First-principles data

At the GGA-PBE level, PtCu3 (space group Pm-3m) shows a N(E) within ~0.2 eV of EF of 0.444 states/eV per atom, an orientationally averaged unscreened plasma frequency of 6.510 eV and a direction-averaged ρλ of 9.017 10⁻¹⁶ Ω m².
According to LDA, tetragonal Ce₂RuAlO₆ (space group P4/mmm, tetragonal) (remark: doubtful: it includes the strain energy of another functional's geometry) has a ΔEf of -2.9 eV atom⁻¹.
At the r²SCAN+rVV10 level, orthorhombic ordered Ta₀.₅Nb₀.₅P (space group Pmm2, orthorhombic) shows a cell volume per atom of 16 Å3/atom.
According to HSE06@PBE, tetragonal tin(IV) oxide (space group I4/m, tetragonal) (under uniaxial strain of +1.6% in the [001] direction) has a computed lowest direct band-gap energy E_dir of 3.261 eV. As measured, unstrained SnO2 (P42/mnm) has a band gap of 3.6 eV (300 K, optical).
According to GGA-PBE, orthorhombic Ti₂NbTa₂C₅ (space group Imm2, orthorhombic) has a N(E) within ~0.2 eV of EF of 0.331 states/eV per atom.
At the GGA-PBE level, Fe2CoPd (space group P4/mmm) (-4.5% biaxial strain in the (001) plane) shows a wavenumber of the lowest-lying optical phonon at the Brillouin zone centre (negative if imaginary) of 106.9 cm⁻¹.
At the GGA-PBE level, orthorhombic CuInOS (space group Pmm2, orthorhombic) shows a cell volume per atom of 18 Å3/atom.
According to PET-MAD-S 1.6 (machine-learned potential), cubic niobium(III) nitride (space group Fm3̄m, cubic) (at the lattice parameters of ZrN) has a speed of sound (longitudinal, polycrystalline) of 6.174 km s⁻¹, a vt (polycrystal) of 2.631 km s⁻¹ and a Debye temperature ΘD from the average sound velocity of 384.9 K. In the lab, unstrained NbN (Fm-3m) shows a Debye temperature of 363 K (calorimetric, heat capacity). In the lab, unstrained NbN (hexagonal epsilon-NbN, P63/mmc) shows a longitudinal speed of sound of 8.77 km/s (ceramic, 300 K, ultrasonic interferometry) and a transverse speed of sound of 4.91 km/s (ceramic, 300 K, ultrasonic interferometry).
According to PET-OMat-S (machine-learned potential), In4Ga3N7 (space group R3m) has a compression modulus of 133 GPa.
At the GGA-PBEsol level, tetragonal LiBGeO₄ (space group I4̄, tetragonal) (under biaxial strain of +2.4% in the (001) plane) shows a conduction-band effective mass of 0.58 m_e.
At the r²SCAN level, orthorhombic ordered Hf₀.₂₅Zr₀.₂₅Ti₀.₅O₂ (space group Cmm2, orthorhombic) (uniaxial strain ∥ [100]: +1%, transverse dimensions constant) shows a wavenumber of the lowest-lying optical phonon at the Brillouin zone centre (negative if imaginary) of -86.99 cm⁻¹.
At the GGA-PBE level, Ca3Mg2 (space group P4/mbm) shows a cell volume per atom of 35 Å3/atom.
According to PET-MAD-S 1.6 (machine-learned potential), tetragonal ordered Sc₀.₂₅Ga₀.₅Al₀.₂₅N (space group P4̄2m, tetragonal) has a wavenumber of the lowest-lying optical phonon at the Brillouin zone centre (negative if imaginary) of 194.9 cm⁻¹.
At the EAM (force field) level, rhombohedral FeAg (space group R3̄m, rhombohedral) (under biaxial strain of +1.6% in the (101̄0) plane) shows a cell volume per atom of 15 Å3/atom.
According to GGA-PBE, orthorhombic Ba₂Mn₂Sb₃Bi (space group Immm, orthorhombic) (under biaxial strain of -3% in the (001) plane) has a cell volume per atom of 30 Å3/atom.
According to PET-MAD-S 1.6 (machine-learned potential), rhombohedral HfZr₂Al₂N₅ (space group R3̄m, rhombohedral) has a wavenumber of the lowest-lying optical phonon at the Brillouin zone centre (negative if imaginary) of 78.19 cm⁻¹.
According to r²SCAN, trigonal ordered GaP₀.₅As₀.₅ (space group P3m1, trigonal) has a hole effective mass (harmonic mean over directions) of 0.235 m_e.
According to GGA-PBEsol, trigonal Ba₂SrO₃ (space group P3̄m1, trigonal) has a hole effective mass (harmonic mean over directions) of 1.494 m_e, an arithmetic mean of the Voigt and Reuss shear moduli of 46.73 GPa, a polycrystalline Young's modulus (Hill) of 118.0 GPa, an elastic stiffness constant C11 of 140.5 GPa and an elastic stiffness constant C12 of 50.48 GPa.
According to PBE+D3(BJ), a two-dimensional crystal of ordered InSe₀.₇₅S₀.₂₅ has a hole effective mass (harmonic mean over directions) of 3.796 m_e.
According to GFN1-xTB (tight binding), wurtzite boron monophosphide (space group P6₃mc, hexagonal) has a cell volume per atom of 12 Å3/atom. As measured, BP (F-43m) has a volume of 11.68 Å³/atom (diffraction).
At the LDA level, hexagonal TiMoS₄ (space group P6̄m2, hexagonal) (under biaxial strain of +3% in the (0001) plane) shows a computed energy gap of 0.0 eV.
According to GW (G0W0@PBEsol), orthorhombic Ge₂Si (space group Imm2, orthorhombic) has a computed lowest direct band-gap energy E_dir of 1.487 eV.
According to GGA-PBE, monoclinic ZrSiN₂O (space group P2₁, monoclinic) has a computed energy gap of 3.1 eV.
According to AM05, cubic Laves phase SrPd2 (space group Fd-3m) has a ν (Hill average) of 0.324, a speed of sound (longitudinal, polycrystalline) of 4.171 km s⁻¹, a vt (polycrystal) of 2.130 km s⁻¹ and a Debye temperature ΘD from the average sound velocity of 264.0 K.
At the r²SCAN level, trigonal ordered Mg₀.₅Cd₀.₂₅Zn₀.₂₅O (space group P3m1, trigonal) shows an average ε∞ of 3.695.
According to GGA-PBEsol, monoclinic ordered Zr₀.₂₅Ti₀.₇₅Si (space group Pm, monoclinic) ((100) in-plane biaxial strain of +3%, no out-of-plane cell relaxation) has a N(E) within ~0.4 eV of EF of 0.431 states/eV per atom, an elastic strain energy of 28.76 meV per atom and a mean in-plane stress σ∥ (positive = tensile) of 9.626 GPa.
According to SevenNet-0+D3(BJ) (machine-learned potential), NaLaSn2O6 (space group Fm-3m) has a cell volume per atom of 13 Å3/atom.
At the rev-vdW-DF2 level, hexagonal ordered W₀.₅Mo₀.₅SeTe (space group P6̄m2, hexagonal) (under biaxial strain of -0.5% in the (0001) plane) shows a hole effective mass (harmonic mean over directions) of 0.815 m_e, an elastic strain energy of 0.723 meV per atom and a mean in-plane stress σ∥ (positive = tensile) of -0.946 GPa.
According to GGA-PBE, orthorhombic Pd₃Nb₂Se₈ (space group Pbam, orthorhombic) (under uniaxial strain of -3.6% in the [100] direction) has a computed lowest direct band-gap energy E_dir of 0.470 eV.
According to GGA-PBEsol, RuFe (space group Cmmm) has a cell volume per atom of 13 Å3/atom.
According to r²SCAN, a two-dimensional crystal of CoPd₅Cl₂ has a N(E) within ~0.2 eV of EF of 0.728 states/eV per atom, a spin polarization near the Fermi level of -55.86 % and a largest atomic spin magnetic moment of 2.451 μ_B.
According to vdW-DF, trigonal NbW₃S₂Se₆ (space group P3m1, trigonal) (under biaxial strain of +2.4% in the (0001) plane) has a N(E) within ~0.4 eV of EF of 0.226 states/eV per atom.